First-principles data

Calculations on CsRbNbCl4Br2 [I-4m2, No. 119] (+1.5% uniaxial strain along [001]) with r2SCAN-L yield a DOS within ~0.2 eV of EF of 1.272 states/eV per atom.
Calculations on SrAuAl2Ge [I4mm, No. 107] (at 0.5 GPa) with mBEEF yield a V/N of 20.6 A^3/atom.
With r²SCAN, we obtain for MgSc4Ir2 [R-3m] an a of 4.662 Å, a cell length c of 22.02 Å, a mass per unit volume of 7.072 g/cm^3 and a mean NN distance of 2.736 Å.
With r²SCAN, we obtain for HfNb2MoC4 [C2/m] (+0.75% uniaxial strain along [001]) a DOS within ~0.2 eV of EF of 0.406 states/eV per atom, an energy difference ΔE with respect to the unstrained lattice of 0.713 meV atom⁻¹ and an applied uniaxial stress (σ > 0 for tension) of 2.829 GPa.
With PET-OMat-S (machine-learned potential), we obtain for NaGeP [R3m, No. 160] a lowest zone-center optical phonon frequency (negative if imaginary) of 102.2 1/cm.
With rMS-RPBEl, we obtain for Lu2VNiO6 [R-3] a maximum site-projected spin moment of 1.593 Bohr magnetons.
Calculations on LiSb3O4F2 [Amm2, No. 38] with r2SCAN+D4 (remark: without LO-TO splitting) yield a maximum zone-center phonon frequency (no LO-TO splitting) of 665 1/cm.
Calculations on C6H6O4 [P21, No. 4] with rVV10 yield a V/N of 9.2 A^3/atom. In experiments on it, the volume is 9.73 Å³/atom (173 K, diffraction).
Calculations on C18H14N2O2S2 [P21/c, No. 14] with DD-r2SCANH yield a calculated energy band gap of 3.55 eV. As measured, C18H14N2O2S2 (P21/c) has an optical gap of 2.46 eV (diffuse reflectance).
With HSE06+D3, we obtain for C8H4N2 [P21/c, No. 14] (at 0.5 GPa) a calculated Eg (direct) of 4.240 eV.
Calculations on Zr2FeNi9 [P4/mmm, No. 123] with DFT-LDA yield a total magnetic moment per atom of 0.40 Bohr magnetons per atom.
Calculations on Fe5BSi2 [I4/mcm, No. 140] with PET-OMat-S (machine-learned potential) yield a bulk modulus K of 181 GPa.
Calculations on beta-CrPO4 [Cmcm, No. 63] (spins ferromagnetic) with HSE yield a total magnetic moment per atom of 0.50 Bohr magnetons per atom.
With r2SCAN+rVV10, we obtain for NiHf [P31m, No. 157] (remark: doubtful: it includes the strain energy of another functional's geometry) a ΔHf of -0.41 eV atom⁻¹. Experimentally, NiHf (Cmcm) has a formation enthalpy of -96.7 kJ/mol, or -0.501 eV per atom (by direct synthesis calorimetry).
With PET-OMat-S (machine-learned potential), we obtain for CaIn2 [P63/mmc] (+4.5% biaxial strain in the (11-20) plane, other dimensions held) an energy difference ΔE with respect to the unstrained lattice of 26.58 meV atom⁻¹ and an average in-plane stress (tensile positive) of 3.065 GPa.
Calculations on InYAl2N4 [P3m1, No. 156] with DFT-LDA yield a V/N of 13.1 A^3/atom.